| formula | space group | case | theory | remark | calculated bandgap energy [eV] | measured |
|---|---|---|---|---|---|---|
| ZrGeO4 (zirconium germanate) | I-4m2 | - | PBEsol | - | 3.08 | - |
| BiNbO4 | Pbcn | on the lattice of BiVO4 | HSE06 | - | 3.51 | BiNbO4 (Pnna): optical gap 3.08 eV (at an unstated temperature, by diffuse reflectance, on a polycrystal) |
| HfSr2Se4 | Pbam | - | DD-RSH-CAM | - | 2.22 | - |
| ZnRh2Ru | I-4m2 | - | HISS | - | 0.00 | - |
| TaSc2Mg | Cmmm | - | HSE12s | doubtful: it relaxed to a cell whose proportions differ from the given one's by over 8% | 0.00 | - |
| HgAu2GeTe4 | I-42m | - | HSE03 | - | 0.00 | - |
| Co3Ag3Se5S | Cm | - | PBEsol | - | 0.00 | - |
| ZnHgMgSe3 | P3m1 | -1% biaxial strain in the (11-20) plane | LDA | - | 0.15 | - |
| CN2OS2 | P212121 | at 4 GPa | MVS | - | 2.33 | - |
| Ge3Si | P-4m2 | at 6 GPa | HSE06 | - | 0.98 | - |
| InSbSe3 | Cmc21 | - | r2SCAN+D3(BJ) | - | 0.47 | InSbSe3 (α, orthorhombic): band gap 1.1 eV |
| V2HfSrO8 | C2/m | - | r2SCAN0 | - | 5.63 | - |
| B2PSb | R3m | +0.5% uniaxial strain along [0001] | WC | - | 0.22 | - |
| InPS | P21/m | - | HSE06 | - | 0.00 | - |
| AuKICl | R3m | - | GW (G₀W₀@HSE06) | - | 6.09 | - |
| Cd5PbS6 | R3 | - | HSE06 | - | 1.87 | - |
| Au2CaSe2 | P-3m1 | - | r2SCAN | - | 0.00 | - |
| Nb2SrBa3O9 | P-3m1 | -1.2% biaxial strain in the (0001) plane | HSE06 | - | 4.53 | - |
| AlRuTa | I4mm | - | MS2 | - | 0.00 | - |
| NiTiGe | Pnma | +1.5% biaxial strain in the (001) plane, other dimensions held | HSE06 | - | 0.00 | - |
| ZnSe (zinc selenide) | - | +3% uniaxial strain along [001], other dimensions held | evGW0@PBEsol | - | 2.33 | unstrained ZnSe (F-43m): band gap 2.67 eV (300 K, direct) |
| Sc2AlN3 | C2/m | - | DD-r2SCANH | - | 1.52 | - |
| AgBaSi2P3 | P21/m | - | MS2 | - | 1.24 | - |
| Ga2InP2Sb | Imm2 | -2.25% uniaxial strain along [010] | r2SCAN | - | 0.57 | - |
| Hg5Se2Te3 | I-4m2 | on the lattice of Cd5Se2Te3 | HSE06 | - | 0.00 | - |
| HfMgN2 | R-3m | - | revTPSS | - | 1.18 | - |
| Al2NP | P-4m2 | - | HSE06 | - | 0.00 | - |
| MgCu2SiSe2Te2 | Fmm2 | - | HISS | - | 1.95 | - |
| Mg3TeS2 | Cmc21 | - | DD-r2SCANH | - | 4.54 | - |
| Al2In5As7 | R3m | on the lattice of In5Al2P7 | HSE06 | - | 1.49 | - |
| Al4PAs3 | R3m | - | MS-PBEl | - | 1.74 | - |
| NaRbS | P4/nmm | on the lattice of CsNaS | DD-PBE0 | - | 3.86 | - |